Calculated properties

ordered Hf0.5Ti0.5Ge (space group Amm2, orthorhombic), +3% (001) biaxial strain, out-of-plane dimension fixed by DFT-PBEsol (remark: doubtful) → mean Fermi velocity 3.654 10⁵ m/s
SiGe (space group R-3m), -2% uniaxial strain along [11-20] by DFT-PBE (remark: without LO-TO splitting) → top optical phonon 460 cm-1; vs measured: Si0.5Ge0.5 (diamond-type random alloy, Fd-3m): highest zone-centre phonon 490 cm⁻¹ (film, 300 K, Raman scattering)
AuInSn (space group F-43m) by PET-OMat-S (machine-learned potential) → longitudinal speed of sound in a polycrystal 2.746 km/s, transverse speed of sound in a polycrystal 1.261 km/s, elastic Debye temperature 143.7 K
L10 FeNi (space group P4/mmm, tetragonal) by EAM (force field) → volume 11.3 Å³/atom; vs measured: volume 11.49 Å³/atom (diffraction)
GaAlBi2 (space group P-4m2) by DFT-PBEsol (remark: without LO-TO splitting) → top optical phonon 290 cm-1
TiZrHf2O8 (space group P-42m, tetragonal), +1.5% [100] uniaxial strain by DFT-PBEsol → volume 10.7 Å³/atom
Nb4C3Si MAX phase by revPBE → calculated band gap 0.00 eV
Sn3V2S2Se8 (space group P3m1) by DFT-PBE (remark: doubtful: it includes the strain energy of another functional's geometry) → energy of formation -0.38 eV/atom
Sn2ScKO6 (space group P4/mmm, tetragonal), in the KYSn2O6 lattice by DFT-PBEsol → mean distance to the nearest neighbour 2.166 Å, mean distance from the Sc site to its 12 nearest neighbours 2.667 Å
PtSSe, sheet by GFN1-xTB (tight binding) → mean in-plane Young's modulus of the sheet 47.16 N/m
lithium aluminate (LiAlO2) (space group I4/mmm, tetragonal), pressurized to 8 GPa by DFT-HSE06 → calculated band gap 3.25 eV
InB5Al2N8 (space group I-4m2) by DFT-PBEsol → calculated band gap 2.99 eV